First-principles data

2H delafossite CuInO₂, 8 GPa by DFT-LDA → mean atomic volume 13 Å³ per atom; vs lab value: CuInO2 (R-3m) at ambient pressure: volume 13.60 Å³/atom (diffraction)
tetragonal AgAl₃ in #139 by GGA-PBEsol → stiffness matrix element C13 54.96 GPa, stiffness matrix element C33 165.9 GPa, stiffness matrix element C44 16.12 GPa, ν_H 0.371, v_L (polycrystal) 5.140 km s⁻¹, transverse sound velocity v_t of the polycrystalline aggregate 2.326 km s⁻¹
hexagonal KPZn in #187, lattice fixed to that of KZnAs by AM05 → effective mass of electrons 0.09 m0
SnGe4Pb in I-4m2 by GGA-PBEsol → formation enthalpy 0.1 eV atom⁻¹
trigonal GaIn₂P₃ in #164 by SCAN → theoretical band gap 0.0 eV
SnSi3 in P-4m2, -2.4% uniaxial strain along [100], other dimensions held by r²SCAN → strain energy per atom 6.855 meV atom⁻¹, longitudinal stress in uniaxial tension (+) or compression (−) -4.000 GPa
rhombohedral CCdS₃ in #167 by GGA-PBE → stiffness matrix element C33 48.86 GPa, stiffness matrix element C44 11.82 GPa, ν_H 0.347, v_L (polycrystal) 4.377 km s⁻¹, transverse sound velocity v_t of the polycrystalline aggregate 2.119 km s⁻¹, Debye temperature Θ_D from the average sound velocity 257.4 K
zinc-blende SZn in #216, -3% [001] uniaxial strain by GGA-PBEsol → lowest optical-branch frequency at the BZ center (negative for an imaginary mode) 279.3 1/cm, average lattice thermal conductivity at 300 K 41.11 W/m-K, κ_L perpendicular to c at 300 K 41.94 W/m-K, c-axis component of the lattice thermal conductivity tensor at 300 K 39.44 W/m-K, orientation-averaged phonon thermal conductivity at 300 K for isotopically pure material 47.84 W/m-K; vs lab value: unstrained SZn (F-43m): thermal conductivity 27 W/(m K) (m-SZn grade); unstrained SZn (sphalerite, F-43m): thermal conductivity 26.6 W/(m K); unstrained SZn (zincblende, F-43m): thermal conductivity 0.26 W/(cm K), or 26 W/(m K) (300 K)
AlBN2 in P-4m2, +1% biaxial strain in the (110) plane by r²SCAN → mean atomic volume 8 Å³ per atom
tetragonal Ge₄TaW in #123, lattice fixed to that of TaWSi₄ by RPBE → D(E) averaged from about 0.2 eV below to about 0.2 eV above E_F 0.245 states/eV per atom
cubic BiK₃ by HSE06@PBE → theoretical band gap 0.8 eV
rhombohedral CNNaO in #160, biaxially strained by +0.5% in the (0001) plane by r²SCAN → mean atomic volume 14 Å³ per atom; vs lab value: unstrained CNNaO (R3m): volume 13.93 Å³/atom (diffraction)
La4Sb3P in Pm-3m by GGA-PBEsol → mean atomic volume 32 Å³ per atom
tetragonal ordered Ge₀.₇₅Si₀.₂₅ in #115, +1.5% [001] uniaxial strain by r²SCAN → a 3.951 Å, cell parameter along the c axis 5.688 Å, density 4.600 g/cm3, average nearest-neighbor distance 2.425 Å, minimum first-shell coordination distance d_min of Si 2.415 Å, longest Si bond length in the first coordination shell 2.415 Å
tetragonal CaNi₂Si₂ in #139 by PET-OMAD-S (machine-learned potential) → mean atomic volume 15 Å³ per atom
Pt2Al3 in P-3m1, -1.5% biaxial strain in the (0001) plane by MACE-MPA-0 (machine-learned potential) → strain energy per atom 5.682 meV atom⁻¹, average in-plane normal stress (+ tensile, − compressive) -3.800 GPa